Computed values

We ran r²SCAN on Ca3MgPAsI2 (No. 6) and found that its K_0 is 32 GPa.
We ran PBEsol on NbZn2Ga (No. 123) and found that its mean ρ_0 × λ over crystal directions is 16.82 10⁻¹⁶ Ω m², its (ρλ)_ab is 16.46 10⁻¹⁶ Ω m², its ρ × λ parallel to the c axis is 17.59 10⁻¹⁶ Ω m², its Poisson's ratio (Hill) is 0.243, its isotropic aggregate V_P is 5.614 km s⁻¹ and its transverse wave speed c_T in a polycrystalline solid is 3.272 km s⁻¹.
We ran SG4 on RbLi2YCl6 (No. 148) (at 4 GPa) and found that its atomic volume is 24.2 Å³/atom.
When B3 CaTe (at 1.5 GPa) is calculated with HISS, the computed bandgap is 4.07 eV. Experiment gives CaTe (Fm-3m) at ambient pressure an optical gap of 4.1 eV.
We ran MACE-MPA-0 (machine-learned potential) on CuCdAlS3 (No. 8) (remark: without LO-TO splitting) and found that its highest phonon wavenumber at q = 0 (without LO–TO splitting) is 432 cm-1.
We ran rVV10 on TiPt2S2Se4 (P3m1) (at 1 GPa) and found that its atomic volume is 21.0 Å³/atom.
When NaYS2 (No. 164) is calculated with SOGGA, the formation enthalpy is -1.79 eV per atom.
When Cs3SO4Cl (No. 215) is calculated with HSE06, the formation enthalpy is -1.86 eV per atom.
We ran r2SCAN+rVV10 on LaHfPd2Ga2 (No. 164) and found that its mean density of states in a window of roughly ±0.2 eV centred on E_F is 0.724 states/eV per atom.
We ran PBEsol on La3PS2 (No. 71) (on the lattice of Y3PS2) and found that its lowest q = 0 optical phonon frequency ν_opt (minus sign if imaginary) is 86.59 cm-1.
When NaZr2BiTe2 (No. 166) is calculated with r²SCAN, the lowest q = 0 optical phonon frequency ν_opt (minus sign if imaginary) is 71.19 cm-1.
We ran PBEsol on β-BeO (-1.2% biaxial strain in the (100) plane) and found that its energy difference ΔE with respect to the unstrained lattice is 2.867 meV atom⁻¹ and its mean in-plane stress (negative in compression) is -5.073 GPa.